Calculated properties

PBE0 predicts that cubic SrTiO3 (space group Pm-3m) has a theoretical minimum direct band gap of 4.438 eV. As measured, it has a smallest direct gap of 3.77 eV (cubic perovskite, single crystal, 300 K, spectroscopic ellipsometry).
PBEsol predicts that PbBi2TiO6 (space group Pmm2) has an atomic volume of 16.9 Å³/atom.
rev-vdW-DF2 predicts that In3B5N8 (space group Pmm2) (P = 1 GPa) has a density of states within about 0.4 eV of the Fermi energy of 0.222 states/eV per atom.
PBEsol predicts that D023 HfAl3 (space group I4/mmm) (+2% uniaxial strain along [001], other dimensions held) has a mean nearest-neighbor separation of 2.805 Å, a minimum first-shell distance around Hf of 2.806 Å and a maximum distance from Hf to its first-shell neighbors of 3.010 Å.
PBE gives Re4Ni8Ga3Ge (space group R-3m) a magnetization M of 0.00 μB/atom.
PBEsol gives Ga2AlAs3 (space group P3m1) ((0001) plane strained biaxially by +3%) a unit-cell parameter a of 4.144 Å, a lattice parameter c of 9.702 Å, a D_calc of 4.502 g/cc, a mean nearest-neighbor separation of 2.468 Å, a minimum first-shell distance around Al of 2.463 Å and a maximum distance from Al to its first-shell neighbors of 2.508 Å.
PBEsol gives La2TiGaO6 (space group P4/mmm) an atomic volume of 11.8 Å³/atom.
PBEsol+D3(BJ) gives Mg3P2 (space group P-3m1) a theoretical band gap of 1.17 eV. Experiment gives Mg3P2 (Ia-3) a band gap of 1.6 eV (approximate value).